DFT results

At the r2SCAN meta-GGA level, Zn substituting for Al in YAlC (Cmcm) (1 in 12) shows a lattice constant a of 3.416 Å, a lattice parameter b of 11.41 Å, a lattice parameter c of 5.032 Å, a ⟨d⟩ from the doped site to its 2 NNs of 2.156 Å and a volumetric strain based on volume per atom of -0.249 %.
At the GGA-PBEsol level, Si substituting for Fe in L12 FePt3 (Pm-3m) (1 in 8) (remark: not the ground state) shows a lattice constant a of 3.857 Å, a ⟨d⟩ from the doped site to its 12 NNs of 2.728 Å and a volumetric strain based on volume per atom of 0.078 %.
According to r2SCAN meta-GGA, substitutional Ag on the Pb site (Ag_{Pb}) in pyrite-type PbO2 (Pa-3) (1/8 substitution) has a lattice constant a of 5.335 Å, a ⟨d⟩ from the doped site to its 6 NNs of 2.113 Å and a volumetric strain based on volume per atom of -1.777 %.
According to r2SCAN meta-GGA, IrAg2Zn5 (C2/m) has a lattice constant a of 5.631 Å, a lattice parameter b of 5.631 Å and a lattice parameter c of 7.870 Å.
At the r2SCAN meta-GGA level, CrB-type TaB shows a lattice constant a of 3.278 Å, a lattice parameter b of 8.690 Å and a lattice parameter c of 3.153 Å. When it is measured, a = 3.28, b = 8.67, c = 3.15 Å (polycrystal, X-ray diffraction, on the paper's own axes).
At the r2SCAN meta-GGA level, In substituting for Cu (site 1 of 2) in kesterite Cu2ZnSnSe4 (I-4) (1 in 8) shows a lattice constant a of 5.781 Å, a lattice parameter c of 11.52 Å, a ⟨d⟩ from the doped site to its 4 NNs of 2.621 Å and a volumetric strain based on volume per atom of 4.079 %.
At the r2SCAN meta-GGA level, substitutional Ag on the Pd site (Ag_{Pd}) (site 1 of 2) in tetragonal Sr8Pd5Au (I-4) (dopant: Ag, 10%) shows a lattice constant a of 9.485 Å, a lattice parameter c of 9.407 Å, a ⟨d⟩ from the doped site to its 8 NNs of 3.342 Å and a volumetric strain based on volume per atom of 1.443 %.
According to GGA-PBEsol, orthorhombic Ba2Au3AgGa4 (C222) has a lattice constant a of 6.515 Å, a lattice parameter b of 6.522 Å and a lattice parameter c of 10.42 Å.
At the r2SCAN meta-GGA level, orthorhombic Cs2HgBr (Cmcm) shows a lattice constant a of 5.215 Å, a lattice parameter b of 29.86 Å, a lattice parameter c of 5.230 Å, a crystal density of 4.456 g/cc, a ⟨dNN⟩ of 3.482 Å and a shortest interatomic distance of 3.043 Å.
According to r2SCAN meta-GGA, Cs2TaOCl5 (I4mm) has a lattice constant a of 7.106 Å and a lattice parameter c of 10.85 Å.
According to r2SCAN meta-GGA, Zn substituting for Ag in SrAgAl6 (P4/mmm) (1 in 4) has a lattice constant a of 4.425 Å, a lattice parameter c of 8.426 Å, a ⟨d⟩ from the doped site to its 8 NNs of 2.614 Å and a volumetric strain based on volume per atom of -0.360 %.
According to r2SCAN meta-GGA, Se substituting for Zn in wurtzite ZnS (P63mc) (1 in 18) has a lattice constant a of 3.815 Å, a lattice parameter c of 6.351 Å, a ⟨d⟩ from the doped site to its 4 NNs of 2.644 Å and a volumetric strain based on volume per atom of 2.278 %.